Compound & Symmetry & Case & Method & Remark & Result & experiment \\
\hline
Sn$_2$CGe(11$\bar{2}$0) surface & P3m1, No. 156 & film thickness 5.9 Å & DFT (PBEsol) & - & work function 4.11 eV & - \\
PbSe & Cmcm, No. 63 & two-dimensional structure, 1-layer-thick film & HSEsol & - & ionization energy 4.90 eV & - \\
PdPtGe$_2$(100) surface & Pmn2$_1$, No. 31 & film thickness 7.3 Å & AM05 & - & density of states within about 0.2 eV of the Fermi level 0.427 states/eV per atom & - \\
MoSn3S8 & R-3m & Sb substituting for Sn, 1 in 6 & DFT-LDA & - & substitution energy 0.28 eV & - \\
gamma-CuTi-type AgTi & - & - & DFT (PBEsol) & - & lattice constant a 2.872 Å; lattice constant c 8.040 Å & a = 2.903 Å \\
GeSiN$_2$O(010) surface & Cc, No. 9 & film thickness 8.6 Å & DFT (PBE) & - & surface energy 1.73 J/m2 & - \\
Sb$_4$S$_3$Te$_3$ & P2$_1$/m, No. 11 & - & MACE-MPA-0+D3(BJ) (machine-learned potential) & - & volume 28.8 Å³/atom & - \\
MoTiGe$_2$Si$_2$ & C2, No. 5 & - & DFT (PBEsol) & - & density of states within about 0.4 eV of the Fermi level 0.419 states/eV per atom & - \\
C16 FeZr$_2$ & - & neutral Fe vacancy (VFe), Fe-rich case, periodic cell with 24 atoms & PET-OMat-S (machine-learned potential) & - & formation energy 1.58 eV & - \\
rock-salt HfN & Fm-3m & S substituting for N, 1 in 16 & DFT-LDA & - & density of states within about 0.4 eV of the Fermi level 0.295 states/eV per atom & - \\
PtIrSi$_2$ & Cm, No. 8 & neutral Pt vacancy (VPt) (site 3 of 3), calculated in a cell of 32 atoms & DFT (PBEsol) & - & mean outward shift of the defect site's first shell of neighbours -0.069 Å; largest shift of a host atom 0.218 Å & - \\
Li$_2$O & R$\bar{3}$m, No. 166 & N-for-O substitution (NO), doped with 25% nitrogen and biaxially strained by +2% in the (111) plane & r2SCAN meta-GGA & - & net spin moment of the cell 1 μB; largest spin moment on one atom 0.552 μB & - \\
K$_2$ClBr(10$\bar{1}$0) surface & R$\bar{3}$m, No. 166 & film thickness 5.1 Å & DFT-LDA & - & surface energy 0.29 J/m2 & - \\
CsCl-type CsI & - & neutral I vacancy (VI), calculated in a cell of 32 atoms & PW91 & - & calculated widest gap near the Fermi level 3.456 eV; calculated gap between filled and empty levels 0.000 eV & undoped CsI (Pm-3m): band gap = 6.2 eV \\
GaLiO$_2$(100) surface & Pna2$_1$, No. 33 & film thickness 13.5 Å & DFT-LDA & - & ionization energy 6.04 eV & - \\
cubic AlAs(110) surface & - & film thickness 10.0 Å & DFT (PBE) & - & surface energy 0.71 J/m2 & - \\
FeCo & - & (110) thin film, ca. 8 Å thick, outermost iron exchanged for platinum & DFT (PBE) & - & mean distance to the nearest neighbour 2.446 Å; height between the outermost atoms 6.210 Å; distance from a replaced site to the nearest atom of the rest of the film 2.465 Å & - \\
WTaO$_4$(010) surface & Cmmm, No. 65 & film thickness 3.6 Å & DFT (PBE) & - & surface energy 1.32 J/m2 & - \\
wurtzite SiC & - & neutral Si-on-C antisite defect (SiC), +1.5% biaxial (0001) strain, 36-atom supercell, C-rich conditions & DFT (PBE) & - & formation energy 4.21 eV & - \\
WTaSi$_4$ & Cmmm, No. 65 & - & r2SCAN meta-GGA & - & volume 13.9 Å³/atom & - \\
Al$_3$Ga$_2$As$_5$(100) surface & Imm2, No. 44 & film thickness 4.1 Å & SevenNet-0 (machine-learned potential) & - & surface energy 0.45 J/m2 & - \\
ordered In0.5Ga0.25Al0.25As & Pmm2, No. 25 & neutral aluminum antisite on the gallium site (AlGa), 32-atom host supercell & HSE06@PBE & - & calculated widest gap near the Fermi level 1.014 eV; calculated gap between filled and empty levels 1.014 eV & - \\
Ca & - & (110) thin film, thickness t ≈ 14 Å & PBE+D3 & - & density of states within about 0.2 eV of the Fermi level 1.322 states/eV per atom & - \\
L10 NiCu & P4/mmm & (110) surface, 3.5 Å film & DFT-LDA & doubtful & density of states within about 0.2 eV of the Fermi level 1.886 states/eV per atom & - \\